Pb2Zn2SeTe3 [P-4m2, No. 115]
functional: r²SCAN
calculated smallest direct gap: 1.121 eV

Sr2SnO4 [P42/ncm]
functional: HSE
calculated smallest direct gap: 4.525 eV
expt.: Sr2SnO4 (Cmce): optical gap 4.6 eV (roughly, at an unstated temperature, by optical absorption)

Sc2MnCuSi4 [Amm2, No. 38], -1.2% biaxial strain in the (001) plane
functional: BEEF-vdW
volume: 14.3 Å³/atom

VMoSi3C5 [P3m1]
functional: SCAN+rVV10
density of states within about 0.2 eV of the Fermi level: 0.270 states/eV per atom

Ni5PdAl2 [I4/mmm, No. 139]
functional: PET-OMat-S (machine-learned potential)
remark: without LO-TO splitting
highest zone-center phonon: 347 cm-1

Pb2HgZnSe4 [Pmmm, No. 47]
functional: MACE-MPA-0 (machine-learned potential)
lowest optical phonon at the zone centre (negative if imaginary): -85.16 cm⁻¹

Cu5Al3 [P3m1, No. 156]
functional: rVV10
remark: doubtful
density of states within about 0.2 eV of the Fermi level: 0.346 states/eV per atom

Co3Au3Sn2 [Pm], -2% uniaxial strain along [010]
functional: r²SCAN
magnetic moment: 0.00 μB/atom

Pd9AgBi2 [P4/mmm, No. 123]
functional: GGA-PBEsol
elastic constant C33: 197.1 GPa
elastic constant C44: 68.08 GPa
Poisson's ratio (Hill average): 0.367
longitudinal speed of sound in a polycrystal: 4.217 km/s
transverse speed of sound in a polycrystal: 1.931 km/s
elastic Debye temperature: 256.1 K

PtPd2Au [P4/mmm], +3% biaxial strain in the (001) plane
functional: EAM (force field)
volume: 15.5 Å³/atom

TiNbNi2Al4 [Pmm2]
functional: GGA-PBEsol
elastic Debye temperature: 419.4 K

Ca2GeAs2 [Cmc21]
functional: PET-OMat-S (machine-learned potential)
formation energy: -0.80 eV/atom

Ir2RhCo4Ni [P4/mmm, No. 123]
functional: MACE-MPA-0 (machine-learned potential)
lowest optical phonon at the zone centre (negative if imaginary): 98.77 cm⁻¹

Mn7CuN2 [P4/mmm, No. 123]
functional: HSE12s
calculated band gap: 0.00 eV

Cu4Cd3PbBi4 [P-43m, No. 215]
functional: PET-OMAD-S (machine-learned potential)
lowest optical phonon at the zone centre (negative if imaginary): 42.45 cm⁻¹

FeCoPt2Ni2 [P-6m2, No. 187], at 2 GPa
functional: GGA-PBEsol
magnetic moment: 1.13 μB/atom